[rSCAN] Hf3 O8 Sn1 [Fmm2] (remark: doubtful: it includes the strain energy of another functional's geometry): formation energy = -3.28 eV atom⁻¹
[PBE] ordered WGe₀.₅Si₀.₅O₄ [Cmm2]: formation energy = -1.85 eV atom⁻¹
[PBE+U] BaMnF6 [Cmme]: formation energy = -2.96 eV atom⁻¹
[PBEsol] Ba2PbTiO6 [Fm-3m]: formation energy = -2.50 eV atom⁻¹
[rVV10] copper(II) oxide [Cmce]: formation energy = -0.57 eV atom⁻¹ [expt.: CuO (tenorite, C2/c): formation enthalpy -37.6 kcal/mol (298 K)]
[PBEsol] nickel orthotellurate [R3], ferromagnetic: formation energy = -0.82 eV atom⁻¹ [expt.: Ni3TeO6 (R3): formation enthalpy -1265 kJ/mol (powder, 298 K, transpiration vapour pressure)]
[PBE] beta-Ge3N4 [P63/m]: formation energy = -0.02 eV atom⁻¹ [expt.: Ge3N4 (phase not stated): formation enthalpy -65.3 kJ/mol (298 K)]
[PBEsol+D3(BJ)] ordered AlTe₀.₂₅Se₀.₂₅S₀.₅ [P3m1], P3m1 ordering, 0% unlike pairs (remark: doubtful: it includes the strain energy of another functional's geometry): formation energy = -0.61 eV atom⁻¹
[PBE] La1 Li1 O6 Sn2 [I4̄2m]: formation energy = -2.00 eV atom⁻¹
[PBE] ordered HTa₀.₅Nb₀.₅O₃ [R3]: formation energy = -1.95 eV atom⁻¹
[MACE-MPA-0 (machine-learned potential)] Ru2PtCoSi4 [Pm]: formation energy = -0.63 eV atom⁻¹
[PBE] Al2 Ca1 O6 Zr1 [Imm2] (remark: doubtful: it includes the strain energy of another functional's geometry): formation energy = -3.08 eV atom⁻¹